Ag3Co(CN)6 (P-31m): theory against experiment

### Highest zone-center phonon (calculated without LO-TO splitting)
| source | value | notes |
|---|---|---|
| PBEsol | 2257 cm⁻¹ | calculated |
| r²SCAN | 2266 cm⁻¹ | calculated |
| experiment | 2205 cm⁻¹ | 80 K, Raman spectroscopy |

### Bulk modulus
| source | value | notes |
|---|---|---|
| r²SCAN | 25.2 GPa | calculated |
| experiment | 6.5 GPa | 295 K, high-pressure neutron powder diffraction |

### Lattice constant a
| source | value | notes |
|---|---|---|
| r²SCAN | 6.658 Å | calculated |
| experiment | 7.031 Å | 300 K, neutron powder diffraction |
| experiment | 6.757 Å | 16 K, x-ray powder diffraction |
| experiment | 7.03 Å | trigonal |